Computed values

* InSe (C2/m), +1.5% biaxial strain in the (100) plane: HSE06+D3 calculated lowest direct bandgap 2.099 eV [observed: unstrained InSe (rhombohedral, R3m): smallest direct gap = 1.35 eV]
* rhombohedral GaAl6As5Sb2 (R3m, rhombohedral): PBE0+SOC calculated lowest direct bandgap 1.380 eV
* rhombohedral ordered SrS0.5Te0.5 (R-3m, rhombohedral), lattice parameters set to Ba2STe values: r2SCAN meta-GGA calculated lowest direct bandgap 2.568 eV
* cubic Cs3SO4H (P-43m, cubic), lattice parameters set to Cs3SO4F values: DD-RSH-CAM calculated lowest direct bandgap 5.974 eV
* tetragonal RbTaAs2 (I-42d, tetragonal): TASK calculated lowest direct bandgap 0.920 eV
* cubic Rb2AuI (Fm-3m, cubic), lattice parameters set to Cs2AuI values: WC calculated lowest direct bandgap 2.659 eV
* MgScIrSn (F-43m): HSE06 hybrid DFT calculated lowest direct bandgap 1.462 eV
* monoclinic Sn3Si5GeC3 (Cm, monoclinic): HSE06 hybrid DFT calculated lowest direct bandgap 0.275 eV
* tetragonal Cs4OI2 (I4/mmm, tetragonal): r2SCAN0 calculated lowest direct bandgap 2.918 eV
* monoclinic Pb2SnCdSe4 (Pm, monoclinic), lattice parameters set to Pb2SnZnSe4 values: PBE0 calculated lowest direct bandgap 2.615 eV
* monoclinic MgCd2STe2 (C2, monoclinic): DFT-LDA (remark: doubtful) calculated lowest direct bandgap 0.293 eV
* Al2BPAs2 (P3m1), -1% biaxial strain in the (0001) plane: r2SCAN meta-GGA calculated lowest direct bandgap 0.697 eV
* tetragonal BaCu2S2 (I4_1/amd, tetragonal), biaxially strained by -3% in the (001) plane: HSE03 calculated lowest direct bandgap 2.446 eV [observed: unstrained BaCu2S2 (α, Pnma): band gap = 2.3 eV]
* tetragonal CsHgF (P4/nmm, tetragonal): LMBJ calculated lowest direct bandgap 2.219 eV
* rhombohedral ordered Ga0.75Al0.25P0.5Sb0.5 (R3m, rhombohedral), +1.2% strain applied along the [11-20] axis: HSE06 hybrid DFT calculated lowest direct bandgap 0.174 eV
* monoclinic ordered Sc0.375In0.375Al0.25N (P2/m, monoclinic), -3% [010] uniaxial strain, lateral dimensions fixed: DFT (PBEsol) calculated lowest direct bandgap 2.226 eV
* rhombohedral ordered Mg0.2Cd0.2Zn0.6S (R3m, rhombohedral), biaxially strained by -2% in the (0001) plane: DFT (PBEsol) calculated lowest direct bandgap 1.696 eV
* Sc2O2S (P-3m1), -4.5% uniaxial strain along [0001], other dimensions held: LAK calculated lowest direct bandgap 3.786 eV
* tetragonal MgSe (P4_2/mnm, tetragonal), biaxially strained by +0.8% in the (100) plane: HSE06 hybrid DFT calculated lowest direct bandgap 3.609 eV [observed: unstrained MgSe (zinc blende, F-43m): band gap = 4.05 eV (300 K)]
* CaO2 (Cmcm): HSE06 hybrid DFT calculated lowest direct bandgap 5.086 eV
* rhombohedral ordered Ga0.75Al0.25P0.25As0.75 (R3m, rhombohedral), biaxially strained by +1.2% in the (11-20) plane: DFT (PBEsol) calculated lowest direct bandgap 0.712 eV
* epsilon-FeSi (P2_13, cubic): MN12-SX calculated lowest direct bandgap 1.959 eV [observed: smallest direct gap = 0.07 eV (cubic FeSi (B20), single crystal, 7 K, spectroscopic ellipsometry)]
* tetragonal LiBiOSe (P4/nmm, tetragonal), biaxially strained by -0.75% in the (001) plane: M06 calculated lowest direct bandgap 3.189 eV
* orthorhombic Cd2MgSeTe2 (Imm2, orthorhombic): revTPSS calculated lowest direct bandgap 1.175 eV
* trigonal ordered In0.5Ga0.5N (P3m1, trigonal), -1% strain applied along the [0001] axis: GW (G₀W₀@PBEsol) calculated lowest direct bandgap 1.138 eV [observed: In0.5Ga0.5N (alloy, wurtzite, P63mc): band gap = 1.75 eV (film, 295 K, optical absorption)]
* trigonal Ca2MgO3 (P-3m1, trigonal): HSE06 hybrid DFT calculated lowest direct bandgap 5.994 eV
* monoclinic ZrMo2O8 (C2/c, monoclinic): vdW-DF-cx+U calculated lowest direct bandgap 3.268 eV
* Heusler ZrRu2Sn, biaxially strained by -0.5% in the (001) plane: HSE06 hybrid DFT (remark: doubtful) calculated lowest direct bandgap 0.496 eV
* monoclinic BaSnO3 (C2/m, monoclinic), lattice parameters set to PbSnO3 values: vdW-DF-cx calculated lowest direct bandgap 2.613 eV [observed: unstrained BaSnO3 (cubic perovskite, Pm-3m): smallest direct gap = 3.1 eV (single crystal, optical transmission)]
* orthorhombic InGa6As5Sb2 (Imm2, orthorhombic), biaxially strained by +1% in the (001) plane: HSEsol calculated lowest direct bandgap 0.554 eV, energy difference ΔE with respect to the unstrained lattice 1.676 meV/atom, average in-plane stress (σ_xx + σ_yy)/2 (tensile > 0) 1.077 GPa
* monoclinic Ag2GeSeTe (P2_1/m, monoclinic): HSE06 hybrid DFT calculated lowest direct bandgap 0.738 eV
* hexagonal NaIrTe2 (P6_3/mmc, hexagonal): HSE06 hybrid DFT calculated lowest direct bandgap 1.313 eV